Task: estimate the DFT-PBEsol result for BaPt2P (Fddd).
Answer: cell volume per atom 25.7 A^3/atom

Task: estimate the PET-OMat-S (machine-learned potential) result for CaCu2SiSe3Te (No. 8).
Answer: cell volume per atom 24.7 A^3/atom

Task: estimate the rVV10 result for Sn3Se4 (No. 166).
Answer: cell volume per atom 28.0 A^3/atom

Task: estimate the BEEF-vdW result for TaV2SnS8 (No. 10).
Answer: cell volume per atom 21.8 A^3/atom

Task: estimate the MACE-MPA-0 (machine-learned potential) result for BaIrO2 (Cmcm).
Answer: cell volume per atom 17.4 A^3/atom

Q: What does r²SCAN+SOC give for VRu2Zn (Immm)?
A: The cell volume per atom is 13.2 A^3/atom.

Task: estimate the r²SCAN+D3(BJ) result for GaBNP (C2/m).
Answer: cell volume per atom 13.7 A^3/atom

Task: estimate the DFT-PBEsol result for LiCeSn2 (No. 63).
Answer: cell volume per atom 23.4 A^3/atom
When it is measured, the volume is 22.71 Å³/atom (diffraction).

Q: What does DFT-HSE06 give for Sc4C2SSe (No. 38)?
A: The cell volume per atom is 15.8 A^3/atom.

Q: What does DFT-HSE06 give for Pb3SSeTe (P21/m)?
A: The cell volume per atom is 35.5 A^3/atom.

Q: What does DFT-r2SCAN give for CuSbS3 (No. 12)?
A: The cell volume per atom is 25.4 A^3/atom.

Q: What does r²SCAN+SOC give for MgAuIn (F-43m)?
A: The cell volume per atom is 22.2 A^3/atom.